baddeleyite-type O2Ti, +3% biaxial strain in the (001) plane, other dimensions held | optB88-vdW | computed smallest direct gap: 2.377 eV [measured: unstrained O2Ti (anatase, I41/amd): smallest direct gap 3.5 eV]
Ga2AlAsS3 (Cm) | hybrid DFT (HSE06) | computed smallest direct gap: 1.896 eV
CdO6Sr2Te (#225), on the lattice of Ba2CdTeO6 | mBEEF | computed smallest direct gap: 1.544 eV [measured: unstrained CdO6Sr2Te (P21/c): band gap 3.8 eV (powder, diffuse reflectance)]
ordered K0.5Rb0.5O (#44) | hybrid DFT (HSE06) | computed smallest direct gap: 3.626 eV
FO3SeY (#11), +1.5% uniaxial strain along [100], other dimensions held | DFT (LDA) | computed smallest direct gap: 4.142 eV
ordered MgSnSe1.5Te0.5 (#8), -3% biaxial strain in the (100) plane, other dimensions held | GLLB-SC | computed smallest direct gap: 1.095 eV
CsGeSbI6 (P312), at 3 GPa | LAK | computed smallest direct gap: 2.350 eV
S2Te (#166), -3% biaxial strain in the (0001) plane | HSE06+D3 | computed smallest direct gap: 1.215 eV | energy relative to the unstrained cell: 17.85 meV/atom | mean in-plane stress, positive in tension: -4.056 GPa
ordered AlP0.6As0.2Sb0.2 (#160) | hybrid DFT (HSE06) | computed smallest direct gap: 1.448 eV
ordered Ga0.5In0.5S (#160), on the lattice of ScInS2 | WC (remark: doubtful: the gap is so narrow that the bands may be crossed or inverted) | computed smallest direct gap: 0.783 eV
BaCd2Cs2Se4 (#12), +2.4% uniaxial strain along [100] | DD-RSH-CAM | computed smallest direct gap: 3.111 eV
ordered Hg0.25Zn0.75Se0.25Te0.75 (#160) | GW (G0W0 from HSE06) | computed smallest direct gap: 0.955 eV
Zr2N2S (P-3m1), -2.4% uniaxial strain along [0001], other dimensions held | M06-2X | computed smallest direct gap: 5.186 eV
B1 InN, +0.5% uniaxial strain along [111] | LDA+SOC (remark: doubtful: the gap is so narrow that the bands may be crossed or inverted) | computed smallest direct gap: 0.910 eV [measured: unstrained InN (P63mc): band gap 0.7 eV (approximate)]
PdSeO4 (C2/c) | DFT (LDA) | computed smallest direct gap: 1.414 eV
CdIn2O4 (P-42m) | HSEsol | computed smallest direct gap: 2.057 eV
AsLaO4 (#88) | hybrid DFT (HSE06) | computed smallest direct gap: 6.352 eV
CGa2S (#122), -1.2% biaxial strain in the (100) plane | hybrid DFT (HSE06) | computed smallest direct gap: 2.433 eV
Pb5Se4Te (R-3m), at 4 GPa | DFT (PBEsol) (remark: doubtful: the gap is so narrow that the bands may be crossed or inverted) | computed smallest direct gap: 0.041 eV
F3Li2Rb (#139) | DD-r2SCANH | computed smallest direct gap: 13.38 eV
AgKO4Zn3 (#8) | vdW-DF3-opt1 | computed smallest direct gap: 0.328 eV
ISeY (#59), -3% biaxial strain in the (001) plane | optB88-vdW | computed smallest direct gap: 1.940 eV
cubic Br3CaCs, +1% uniaxial strain along [001], other dimensions held | DFT (PBEsol) | computed smallest direct gap: 4.607 eV
AlBGa4N6 (#146), at 4 GPa | DD-PBE0+SOC | computed smallest direct gap: 4.501 eV
InKS2 (#166) | DD-r2SCANH | computed smallest direct gap: 3.707 eV
rhombohedral Se (R-3), at 2 GPa | HSE06+D3 | computed smallest direct gap: 2.198 eV [measured: Se (P3221) at ambient pressure: smallest direct gap 1.95 eV (at an unstated temperature)]
Bi2Ge2S5 (#164) | DD-r2SCANH | computed smallest direct gap: 1.010 eV
BeAl2Te3Se (P1), -1.5% uniaxial strain along [100] | DFT (r2SCAN) | computed smallest direct gap: 2.106 eV
KBiF4 (P4/mmm) | hybrid DFT (HSE06) | computed smallest direct gap: 6.630 eV
AsCaH (#11) | DFT (r2SCAN) | computed smallest direct gap: 0.879 eV
IIn (#63) | LDA (VWN) | computed smallest direct gap: 1.309 eV
GeSiSn (#12) | hybrid DFT (HSE06) | computed smallest direct gap: 0.850 eV